DFT results

Task: estimate the DFT (PBEsol) result for C1 Cu1 N1 Te1 (space group P6$_{3}$mc, No. 186).
Answer: elastic constant C13 24.80 GPa, elastic constant C33 157.1 GPa, elastic constant C44 7.57 GPa, median energy of the optical transitions 4.447 eV, Poisson's ratio (Hill average) 0.350 and longitudinal speed of sound in a polycrystal 3.951 km/s

Task: estimate the rev-vdW-DF2 result for HT-CuCN (space group R3m, No. 160) (in the unit cell of AgCN).
Answer: elastic constant C13 -5.46 GPa, elastic constant C33 144.2 GPa, elastic constant C44 13.76 GPa and Poisson's ratio (Hill average) 0.082

Task: estimate the HISS result for the lithium iridium sulfide LiIrS$_{2}$ (space group P-3m1, No. 164).
Answer: elastic constant C13 40.68 GPa, elastic constant C33 96.23 GPa, elastic constant C44 30.59 GPa, Poisson's ratio (Hill average) 0.265, longitudinal speed of sound in a polycrystal 4.654 km/s and transverse speed of sound in a polycrystal 2.632 km/s

Q: What does DFT (PBEsol) give for the magnesium mercury zinc sulfide MgHg$_{2}$ZnS$_{4}$ (space group R3m, No. 160)?
A: The elastic constant C13 is 44.99 GPa, the elastic constant C33 is 104.3 GPa, the elastic constant C44 is 15.92 GPa, the Poisson's ratio (Hill average) is 0.366, the longitudinal speed of sound in a polycrystal is 3.958 km/s and the transverse speed of sound in a polycrystal is 1.821 km/s.

Task: estimate the DFT (PBEsol) result for Al1 As1 In1 P1 (space group P3m1, No. 156).
Answer: elastic constant C13 36.47 GPa, elastic constant C33 140.1 GPa, elastic constant C44 27.62 GPa, Poisson's ratio (Hill average) 0.288, Vickers hardness (empirical estimate) 5.163 GPa and longitudinal speed of sound in a polycrystal 5.189 km/s

Q: What does DFT (PBEsol) give for HfTiNbGe (space group P4mm)?
A: The elastic constant C13 is 103.6 GPa, the elastic constant C33 is 225.6 GPa, the elastic constant C44 is 74.29 GPa, the Poisson's ratio (Hill average) is 0.334, the longitudinal speed of sound in a polycrystal is 4.743 km/s and the transverse speed of sound in a polycrystal is 2.366 km/s.

Q: What does r2SCAN+rVV10 give for As2 Pb1 S4 (space group R-3m, No. 166)?
A: The elastic constant C13 is 22.03 GPa, the elastic constant C33 is 48.83 GPa, the elastic constant C44 is 20.80 GPa and the Poisson's ratio (Hill average) is 0.414.

Q: What does r2SCAN meta-GGA give for Bi2 O1 Se1 Sr5 (space group P4/mmm, No. 123)?
A: The elastic constant C13 is 21.06 GPa, the elastic constant C33 is 80.71 GPa, the elastic constant C44 is 23.32 GPa, the Poisson's ratio (Hill average) is 0.226, the longitudinal speed of sound in a polycrystal is 3.786 km/s and the transverse speed of sound in a polycrystal is 2.253 km/s.

Q: What does GFN1-xTB (tight binding) give for B7NP6 (space group I-4m2)?
A: The elastic constant C13 is 102.2 GPa, the elastic constant C33 is 330.6 GPa, the elastic constant C44 is 134.1 GPa, the Poisson's ratio (Hill average) is 0.202, the Vickers hardness (empirical estimate) is 19.81 GPa and the longitudinal speed of sound in a polycrystal is 10.90 km/s.

Task: estimate the HSE06 hybrid DFT result for Mo1 N4 Na2 Si1 (space group I-4, No. 82) (in the unit cell of Na$_{2}$GeMoN$_{4}$).
Answer: elastic constant C13 50.85 GPa, elastic constant C33 117.5 GPa, elastic constant C44 62.17 GPa, Poisson's ratio (Hill average) 0.204, longitudinal speed of sound in a polycrystal 6.404 km/s and transverse speed of sound in a polycrystal 3.905 km/s

Task: estimate the DFT-LDA result for F1 Ir1 Te1 (space group P3m1, No. 156) (remark: doubtful: it relaxed to a cell whose proportions differ from the given one's by over 8%).
Answer: elastic constant C13 63.16 GPa, elastic constant C33 67.41 GPa, elastic constant C44 26.69 GPa and Poisson's ratio (Hill average) 0.344

Task: estimate the DFT (PBEsol) result for Ba2AgLiTe2F2 (space group P-4m2).
Answer: elastic constant C13 35.32 GPa, elastic constant C33 49.00 GPa, elastic constant C44 29.27 GPa, Poisson's ratio (Hill average) 0.284, longitudinal speed of sound in a polycrystal 3.544 km/s and transverse speed of sound in a polycrystal 1.948 km/s

Q: What does r2SCAN meta-GGA give for the copper cadmium aluminum telluride CuCd$_{2}$AlTe$_{4}$ (space group I-42m, No. 121)?
A: The elastic constant C13 is 39.36 GPa, the elastic constant C33 is 64.43 GPa, the elastic constant C44 is 25.22 GPa, the Poisson's ratio (Hill average) is 0.323, the longitudinal speed of sound in a polycrystal is 3.616 km/s and the transverse speed of sound in a polycrystal is 1.849 km/s.

Q: What does DFT (PBEsol) give for intermetallic ZnTiGa$_{2}$ (space group P4/mmm, No. 123) (in the unit cell of MgTiGa$_{2}$)?
A: The elastic constant C13 is 41.15 GPa, the elastic constant C33 is 165.9 GPa, the elastic constant C44 is 46.61 GPa, the Poisson's ratio (Hill average) is 0.220, the longitudinal speed of sound in a polycrystal is 4.704 km/s and the transverse speed of sound in a polycrystal is 2.820 km/s.

As measured, TiAl3 (I4/mmm) has a C13 of 45.5 GPa (tetragonal, single crystal), a C33 of 217.5 GPa (tetragonal, single crystal), a C44 of 92 GPa (tetragonal, single crystal) and a Poisson's ratio of 0.16 (single crystal).
Task: estimate the DFT (PBEsol) result for D022 TiAl3 (space group I4/mmm).
Answer: elastic constant C13 48.52 GPa, elastic constant C33 226.9 GPa, elastic constant C44 97.80 GPa, Poisson's ratio (Hill average) 0.177, longitudinal speed of sound in a polycrystal 8.255 km/s and transverse speed of sound in a polycrystal 5.173 km/s

Task: estimate the DFT (PBEsol) result for MgAl3 (space group I4/mmm) (on the lattice of VAl3).
Answer: elastic constant C13 94.89 GPa, elastic constant C33 207.5 GPa, elastic constant C44 65.12 GPa, Poisson's ratio (Hill average) 0.303, longitudinal speed of sound in a polycrystal 8.787 km/s and transverse speed of sound in a polycrystal 4.668 km/s

Task: estimate the DFT (PBEsol) result for B1 Fe6 Si2 (space group P-62m, No. 189).
Answer: elastic constant C13 167.2 GPa, elastic constant C33 251.1 GPa, elastic constant C44 148.7 GPa, largest spin moment on one atom 2.169 μB, Poisson's ratio (Hill average) 0.302 and longitudinal speed of sound in a polycrystal 6.989 km/s

Task: estimate the DFT (PBEsol) result for the beryllium cadmium telluride BeCd$_{6}$Te$_{7}$ (space group R3, No. 146).
Answer: elastic constant C13 28.98 GPa, elastic constant C33 75.52 GPa, elastic constant C44 14.65 GPa, Poisson's ratio (Hill average) 0.332, longitudinal speed of sound in a polycrystal 3.363 km/s and transverse speed of sound in a polycrystal 1.688 km/s

Task: estimate the DFT (PBEsol) result for the magnesium tin sulfide Mg$_{2}$SnS$_{4}$ (space group P-3m1, No. 164).
Answer: elastic constant C13 30.41 GPa, elastic constant C33 131.7 GPa, elastic constant C44 21.20 GPa, Poisson's ratio (Hill average) 0.302, longitudinal speed of sound in a polycrystal 5.090 km/s and transverse speed of sound in a polycrystal 2.709 km/s

Q: What does DFT (PBEsol) give for Al4As3Sb (space group P-4m2)?
A: The elastic constant C13 is 50.57 GPa, the elastic constant C33 is 98.50 GPa, the elastic constant C44 is 45.94 GPa, the Poisson's ratio (Hill average) is 0.272, the Vickers hardness (empirical estimate) is 5.432 GPa and the longitudinal speed of sound in a polycrystal is 5.452 km/s.

Task: estimate the r2SCAN meta-GGA result for As1 H1 Mg1 Ra1 (space group P3m1, No. 156).
Answer: elastic constant C13 21.42 GPa, elastic constant C33 50.35 GPa, elastic constant C44 31.67 GPa, Poisson's ratio (Hill average) 0.228, longitudinal speed of sound in a polycrystal 3.693 km/s and transverse speed of sound in a polycrystal 2.192 km/s

Task: estimate the DFT (PBEsol) result for the gadolinium palladium germanide GdPdGe (space group P-62m, No. 189).
Answer: elastic constant C13 89.50 GPa, elastic constant C33 161.3 GPa, elastic constant C44 57.88 GPa, largest spin moment on one atom 6.984 μB, Poisson's ratio (Hill average) 0.310 and longitudinal speed of sound in a polycrystal 4.250 km/s

Task: estimate the r2SCAN meta-GGA result for KLuS2 (space group P63/mmc).
Answer: elastic constant C13 25.12 GPa, elastic constant C33 89.16 GPa, elastic constant C44 28.75 GPa, Poisson's ratio (Hill average) 0.234, longitudinal speed of sound in a polycrystal 4.501 km/s and transverse speed of sound in a polycrystal 2.654 km/s

Task: estimate the r2SCAN meta-GGA result for PdAuAl2 (space group P-3m1) (on the lattice of PdAuIn2).
Answer: elastic constant C13 14.09 GPa, elastic constant C33 154.6 GPa, elastic constant C44 1.85 GPa and Poisson's ratio (Hill average) 0.326